Computed values

GW (G₀W₀@PBE) predicts that InAl5As6 (P3m1) (+3.6% shear strain between [1-100] and [11-20]) has a calculated Eg (direct) of 1.761 eV.

r2SCAN+SOC gives YGa2InN4 (I-4m2) (on the lattice of YSc2InN4) a calculated Eg (direct) of 0.188 eV.

revTPSS gives ordered Hf0.5Ti0.5O2 (P-4m2, no. 115) a calculated Eg (direct) of 2.554 eV.

DFT (PBE) gives ordered CdS0.5Se0.5 (P3m1, no. 156) ([0001] axis strained uniaxially by -0.75%) a calculated Eg (direct) of 0.698 eV.

HSE06@PBE predicts that Ga2Si2O7 (Fd-3m, no. 227) (pressurized to 6 GPa) has a calculated Eg (direct) of 4.055 eV.

Experimentally, unstrained MgGeO3 (Pbca) has an optical gap of 5.68 eV (polycrystal, 295 K, diffuse reflectance). HSE06@PBE predicts that MgGeO3 (R32) (+1.6% biaxial strain in the (11-20) plane) has a calculated Eg (direct) of 4.643 eV.

r2SCAN meta-GGA gives ordered K0.5Na0.5AlTe2 (I422, no. 97) a calculated Eg (direct) of 1.998 eV.

HSE06@PBE predicts that Cd2ZnTe3 (P3m1, no. 156) (-3.6% equibiaxial strain in (0001), other strain components zero) has a calculated Eg (direct) of 1.423 eV.

r2SCAN meta-GGA gives Ga4ScAlN6 (Cm, no. 8) ([001] axis strained uniaxially by -3.6%) a calculated Eg (direct) of 2.910 eV.

vdW-DF2 predicts that Ba2CaWS6 (I4/m) (+3% biaxial strain in the (100) plane) has a calculated Eg (direct) of 0.421 eV.

DFT (PBE) predicts that ordered CdS0.8Se0.2 (R3m, no. 160) (pressurized to 6 GPa) has a calculated Eg (direct) of 0.852 eV.

Experimentally, unstrained TiO2 (anatase, I41/amd) has a smallest direct gap of 3.5 eV. PBE+U gives TiO2 (Fd-3m) (+2.4% biaxial strain in the (001) plane) a calculated Eg (direct) of 3.387 eV.

DFT (PBEsol) gives In6WO12 (R-3) (+4.5% biaxial strain in the (0001) plane) a calculated Eg (direct) of 1.881 eV.

SCAN gives rhombohedral aluminum carbide a calculated Eg (direct) of 2.340 eV.

DFT (PBE) gives Ca2ZnAs2 (I4/mmm) a calculated Eg (direct) of 0.860 eV.

BLYP gives TiSnO4 (R-3m, no. 166) a calculated Eg (direct) of 1.587 eV.

HSE06@PBE gives ordered Cd0.5Hg0.5S (Cm, no. 8) a calculated Eg (direct) of 1.174 eV.

HSE06@PBE predicts that BaSrHf2O6 (P4/mmm) (+1.6% biaxial strain in the (001) plane, other dimensions held) has a calculated Eg (direct) of 5.570 eV.

HSE06 hybrid DFT gives HfSnSe4 (P-3m1, no. 164) (pressurized to 3 GPa) a calculated Eg (direct) of 1.560 eV.

HSE06@PBE predicts that InAlO3 (P63/mmc, no. 194) (+1% equibiaxial strain in (0001), other strain components zero) has a calculated Eg (direct) of 4.158 eV.

SCAN predicts that HfSnTe4 (I-4, no. 82) has a calculated Eg (direct) of 0.761 eV.

PBEsol+D3(BJ) gives silicon diselenide (SiSe2) (I-42d, no. 122) a calculated Eg (direct) of 2.373 eV.

DFT (PBEsol) predicts that zinc-blende SiGe (F-43m) has a calculated Eg (direct) of 1.577 eV.

Measurements on AlN (F-43m) find a smallest direct gap of 5.93 eV (film, spectroscopic ellipsometry). HSE06 hybrid DFT gives aluminum nitride (AlN) (P-6m2, no. 187) a calculated Eg (direct) of 2.872 eV.